DFT results

| Formula | Symmetry | System | Theory | Result | experiment |
|---|---|---|---|---|---|
| PbMgS$_{2}$ | P3m1, #156 | - | HSE06@PBE | calculated band gap 1.8 eV | - |
| Co$_{6}$AlGa | P4/mmm, #123 | +0.75% (110) biaxial strain | DFT-PBEsol | cell volume per atom 11 A^3/atom | - |
| C$_{10}$H$_{12}$P$_{2}$O$_{4}$ | P-1, #2 | - | HSE06+D3 | crystal density 1.417 g/cc; mean nearest-neighbor separation 1.213 Å; a 5.577 Å; lattice constant b 6.328 Å; lattice parameter c 8.985 Å; average of the 2 shortest interatomic distances from the P site 1.409 Å | - |
| Ta$_{2}$Ni$_{2}$AlIn | P-4m2, #115 | constrained to the Ta$_{2}$Pt$_{2}$AlIn lattice | DFT-HSE06 | calculated band gap 0.3 eV | - |
| Cr$_{2}$ZrTi$_{2}$CP$_{4}$ | Imm2, #44 | - | DFT-PBEsol | density of electronic states g(E) within roughly 0.2 eV on either side of the Fermi level 0.621 states/eV per atom; spin polarization around the Fermi energy -5.50 %; largest single-site spin moment (m$_{max}$) 1.507 Bohr magnetons | - |
| SbI$_{3}$ (antimony triiodide) | P-31m, #162 | - | DFT-HSE06 | calculated min. direct gap 2.339 eV | SbI3 (R-3): band gap 2.3 eV |
| In$_{2}$ZrBr$_{2}$I$_{4}$ | C2/m, #12 | - | r²SCAN0 | calculated band gap 3.3 eV | - |
| In4GaAs5 | I-4 | - | HISS | calculated min. direct gap 0.962 eV; direction-averaged hole mass m$_{h}$ (harmonic mean) 0.113 m_e | In0.8Ga0.2As (alloy, zinc blende, F-43m): band gap 0.52 eV (film, 300 K, photoluminescence) |
| Rh$_{5}$Ag$_{3}$ | Pmm2, #25 | - | DFT-r2SCAN | density of electronic states g(E) within roughly 0.2 eV on either side of the Fermi level 1.339 states/eV per atom | - |
| cubic LaNiO$_{3}$ | - | - | DFT-HSE06 | ΔE$_{f}$ -2.2 eV/atom | - |
| orthorhombic Ru2PtAgAl6 | Amm2 | - | DFT-r2SCAN | density of electronic states g(E) within roughly 0.2 eV on either side of the Fermi level 0.133 states/eV per atom | - |
| Ag$_{8}$Cd | I4/mmm, #139 | - | DFT-PBEsol | density of electronic states g(E) within roughly 0.2 eV on either side of the Fermi level 0.286 states/eV per atom | - |